Calculated properties

Experimentally, NbC (Fm-3m) has a shear modulus of 167 GPa (average shear modulus), a Young's modulus of 580 GPa, a Poisson's ratio of 0.22 (experiment of Brown et al. 1966), a C11 of 620 GPa (rock salt, single crystal) and a C12 of 200 GPa (rock salt, single crystal). PBE+D3 gives rock-salt NbC a shear modulus (isotropic average) of 218 GPa, an E (polycrystalline average) of 532 GPa, a ν_iso of 0.221, a C11 of 718 GPa, a C12 of 118 GPa and a C13 of 118 GPa. r²SCANh predicts that MnSiO3 clinopyroxene has a shear modulus (isotropic average) of 48.5 GPa, an E (polycrystalline average) of 121 GPa, a ν_iso of 0.248, a C11 of 202 GPa, a C12 of 85.8 GPa and a C13 of 71.2 GPa.